Calculated properties

When monoclinic CoCu4 (C2/m, no. 12) is calculated with EAM (force field), the shear modulus (Hill average) is 53.30 GPa and the Young's modulus (Hill average) is 140.9 GPa.
When orthorhombic AlB2P2As (Imm2, no. 44) is calculated with PET-OMat-S+D3(BJ) (machine-learned potential), the lowest optical phonon at the zone centre (negative if imaginary) is 130.6 cm⁻¹.
When the (001) face of K2NiF4-type barium orthostannate (19.9 Å thick film) is calculated with r2SCAN+D3(BJ), the ionization energy is 3.91 eV.
We ran r2SCAN+SOC on the Sb_W defect (site 2 of 2) in hexagonal tungsten mononitride (P6_3/mmc, no. 194) (site fraction 1/16) and found that its density of states within about 0.4 eV of the Fermi level is 0.329 states/eV per atom.
When the (100) face of tetragonal InGa2P3 (I-4m2, no. 119) (7.9 Å thick film) is calculated with LDA, the calculated band gap is 1.01 eV.
We ran r²SCAN on rhombohedral osmium monosilicide (R3, no. 146) (with +1% equibiaxial strain applied parallel to (111)) and found that its calculated widest gap near the Fermi level is 0.608 eV and its calculated gap between filled and empty levels is 0.608 eV. Experiment gives unstrained OsSi (cubic FeSi type, P213) a band gap of 0.34 eV (300 K).
When monoclinic Fe3Au5 (P2/m, no. 10) is calculated with LDA (VWN), the density of states within about 0.4 eV of the Fermi level is 0.778 states/eV per atom, the spin polarisation near the Fermi level is -61.31 % and the largest spin moment on one atom is 2.777 μB.
We ran GGA-PBEsol on tetragonal TaRuCoAl (P4mm, no. 99) and found that its lattice constant a is 3.069 Å and its lattice constant c is 5.791 Å.
When Ti2RuAl3 (I-4m2) is calculated with MACE-MPA-0 (machine-learned potential), the shear modulus (Hill average) is 65.32 GPa, the Young's modulus (Hill average) is 166.6 GPa, the elastic constant C11 is 192.2 GPa, the elastic constant C12 is 80.96 GPa, the elastic constant C13 is 102.8 GPa and the elastic constant C33 is 155.2 GPa.
We ran GGA-PBE on the (001) face of tetragonal Zr2Ag (I4/mmm, no. 139) (18.2 Å thick film) and found that its density of states within about 0.2 eV of the Fermi level is 1.097 states/eV per atom.
We ran GGA-PBEsol on the (0001) face of phenacite-type germanium nitride (4.6 Å thick film) and found that its mean distance to the nearest neighbour is 1.786 Å, its distance between the film's outermost nuclei is 3.834 Å and its shortest distance between two atoms is 1.728 Å.
When α-quartz silica is calculated with GGA-PBEsol, the volume is 12.9 Å³/atom. Experiment gives SiO2 (P3121) a volume of 12.55 Å³/atom (diffraction).
We ran r2SCAN+SOC on the (001) face of palladium (9.7 Å thick film) and found that its density of states within about 0.2 eV of the Fermi level is 1.914 states/eV per atom.
When a neutral Al vacancy in ScGa2AlO6 (R3) (40-atom cell, from the pure elements) is calculated with GGA-PBEsol, the formation energy is 12.09 eV.
We ran GGA-PBEsol on orthorhombic CdZnO2 (Pmm2, no. 25) ((100) biaxial strain ε_∥ = +1%, ordered-cell indexing) and found that its calculated gap between filled and empty levels is 0.000 eV.
We ran GGA-PBE on the N_O defect in cubic Sr2MgReO6 (Fm-3m, no. 225) (site fraction 1/24) and found that its net spin moment of the cell is 2.628 μB and its largest spin moment on one atom is 0.333 μB.